Calculated properties

zirconium dioxide (ZrO2) [P42/nmc]
functional: PBE
theoretical E_gap: 4.05 eV
expt.: band gap 5.8 eV (tetragonal)

cubic BaZrO3 [Pm-3m], +0.75% uniaxial strain along [001]
functional: PBEsol
remark: doubtful
harmonic mean of the directional hole effective masses: 1.181 m₀

InYSc2O6 [Cm]
functional: SevenNet-0 (machine-learned potential)
remark: without LO-TO splitting
top zone-centre optical mode: 645 1/cm

perovskite rubidium manganese fluoride
functional: WC
maximum site-projected spin moment: 4.373 μB

Mg2Zn3S3Se2 [R3m]
functional: PBE+D3
remark: doubtful: it includes the strain energy of another functional's geometry
ΔHf: -1.03 eV per atom

ZrTiTe4 [Cmc21]
functional: PBE+D3(BJ)
D_calc: 6.877 g cm⁻³
average distance from each atom to its closest neighbor: 2.745 Å
lattice parameter a: 3.686 Å
b: 14.72 Å
c-axis length: 11.56 Å
average Ti-site bond length (4 nearest neighbors): 2.712 Å

indium (In) [Fm-3m]
functional: LDA
atomic volume: 24.9 Å^3/atom
expt.: In (I4/mmm): volume 26.02 Å³/atom (diffraction)

Ni3PtSi4 [P21]
functional: MACE-MPA-0 (machine-learned potential)
atomic volume: 13.0 Å^3/atom

W3HfO8 [P2/m]
functional: PET-OMAD-S (machine-learned potential)
bulk modulus B: 256 GPa

NiMg2Ba2F10 [C2/m]
functional: r2SCAN
maximum site-projected spin moment: 1.760 μB

Cr2W2ZrHf [Imm2]
functional: SevenNet-0 (machine-learned potential)
remark: without LO-TO splitting
top zone-centre optical mode: 198 1/cm

ZrNiLiO4 [Pmc21]
functional: r2SCAN
magnetic moment per atom: 0.00 Bohr magnetons per atom